Simulation summary

Ca2HfZrP4 [P2/m] by DFT-r2SCAN => volume per atom 21 Å3/atom
CaLaMg2 [Fm-3m] by DFT-r2SCAN => volume per atom 31 Å3/atom
Sc5Zr4Ag [P4/mmm] by DFT-r2SCAN => volume per atom 23 Å3/atom
C5H7Cl2N5 [Pnma] by r2SCAN+rVV10 => volume per atom 10 Å3/atom [experiment: volume = 10.73 Å³/atom (150 K, diffraction)]
LaIr2P2 [I4/mmm] by DFT-r2SCAN => volume per atom 18 Å3/atom
Y8SiP3Se4 [R-3m] by DFT-r2SCAN => volume per atom 24 Å3/atom
Ag2PbNpCl8 [P-1] by r2SCAN+rVV10 => volume per atom 27 Å3/atom
Rb2MnHCl6 [I4/mmm] by r2SCAN+U+rVV10 => volume per atom 24 Å3/atom
sodium titanium pyrophosphate (NaTiP2O7) [P2_1/c] by r2SCAN+U => volume per atom 12 Å3/atom
MgCdSe2 [Cm] by r2SCAN+rVV10 => volume per atom 27 Å3/atom
Ta6CrAl [Pm-3] by DFT-r2SCAN => volume per atom 17 Å3/atom
CsCaCuF6 [Imma] by DFT-r2SCAN => volume per atom 16 Å3/atom
RbCmSe2 [R-3m] by r2SCAN+rVV10 => volume per atom 31 Å3/atom
Mn4AuGeC2 [P-6m2] by DFT-r2SCAN => volume per atom 12 Å3/atom
FeNi2Pd6 [Fmmm] by DFT-r2SCAN => volume per atom 14 Å3/atom
Tl2AgCuSe4 [I-4] by r2SCAN+rVV10 => volume per atom 27 Å3/atom